Formula; Symmetry; System; Functional; Remark; Result; lab value
Co3 Ni2 Pt6 Rh1; I4/mmm; -; DFT-PBEsol; -; V/N 13.1 Å3/atom; -
Fr3HI2; P-3m1; -; HSEsol; -; bulk modulus 9 GPa; -
CsTlNaYCl6; F-43m; -; DFT-PBEsol; "doubtful; without LO-TO splitting"; highest Γ-point phonon frequency 294 1/cm; -
Cs3 F6 Tl1; I4/mmm; -; SevenNet-l3i5+D3(BJ) (machine-learned potential); -; V/N 24.8 Å3/atom; volume 22.22 Å³/atom (diffraction)
Co1 Pd2; Pnma; -; r2SCAN-L; -; calculated energy gap 0.00 eV; -
ordered Hf0.8Zr0.2Se1.6Te0.4; P3m1; -; rVV10; -; N(E) within ~0.4 eV of EF 0.201 states/eV per atom; -
Mn5 Ni1; P63/mmc; -; DFT (LDA); -; net magnetic moment μ 0.54 Bohr magnetons per atom; -
Rb2MgCdF6; Fm-3m; -2% biaxial strain in the (001) plane; r2SCANh; -; calculated energy gap 7.01 eV; -
K2 O1; P42/mnm; -; WC; -; average electron effective mass 0.38 m0; -
Ag2 Al4 Ti1; R-3m; -; rSCAN; -; N(E) within ~0.2 eV of EF 0.361 states/eV per atom; -
wolframite-type MnMoO4; P2/c; -2.25% biaxial strain in the (001) plane; DFT-HSE06; -; calculated energy gap 1.36 eV; -
Lu1 Te1; P63/mmc; -; DFT-r2SCAN; -; formation enthalpy -1.31 eV per atom; -
Cd8SSe2Te5; Pmm2; -; DFT-HSE06; -; calculated energy gap 1.19 eV; -
CaOsPtSi2; I-4m2; -; DFT-PBEsol; -; formation enthalpy -0.80 eV per atom; -
Ti5 V2; I4/mmm; -; DFT-r2SCAN; -; "D_calc 4.986 g/cm³; average nearest-neighbor distance ⟨dNN⟩ 2.728 Å; unit-cell edge length a 3.030 Å; c-axis length 24.76 Å; Ti-site bond distance averaged over the first neighbor shell 2.923 Å"; -
Bi2 Ca1 Cu2 Na2; R-3m; -; PET-MAD-S 1.6 (machine-learned potential); without LO-TO splitting; highest Γ-point phonon frequency 189 1/cm; -
Co1 Cu2 Ni3; P-3m1; -; EAM (force field); -; "Voigt–Reuss–Hill shear modulus 74.97 GPa; modulus of elasticity (Hill average) 193.9 GPa; second-order elastic constant C11 282.5 GPa; second-order elastic constant C12 106.8 GPa; second-order elastic constant C13 81.90 GPa; second-order elastic constant C33 299.1 GPa"; -
Co1 Ge1 O2; Cm; on the lattice of MnGeO2; r2SCAN+rVV10; -; net magnetic moment μ 0.00 Bohr magnetons per atom; -
ordered Hg0.4Cd0.6Te; R3m; +2% biaxial strain in the (11-20) plane; DFT-r2SCAN; -; V/N 36.2 Å3/atom; -
Cd1 Pb4 S2 Se3; R3m; at 8 GPa; DFT-r2SCAN; -; calculated smallest valence-to-conduction band gap at the same k-point 0.536 eV; -
Co1 Li1 Sn1 Ti1; F-43m; on the lattice of LiTiRhSn; optPBE-vdW; -; "Voigt–Reuss–Hill shear modulus 44.44 GPa; modulus of elasticity (Hill average) 111.5 GPa; second-order elastic constant C11 129.1 GPa; second-order elastic constant C12 49.29 GPa; second-order elastic constant C44 47.76 GPa"; -
CmPd3; Pm-3m; +3% uniaxial strain along [110], other dimensions held; DFT-HSE06; -; calculated energy gap 0.00 eV; -
Ag2 Cu3; R-3m; -; OFR2; -; V/N 13.7 Å3/atom; -
rock-salt YN; Fm-3m; -; DFT-PBEsol; -; V/N 14.3 Å3/atom; volume 14.65 Å³/atom (diffraction)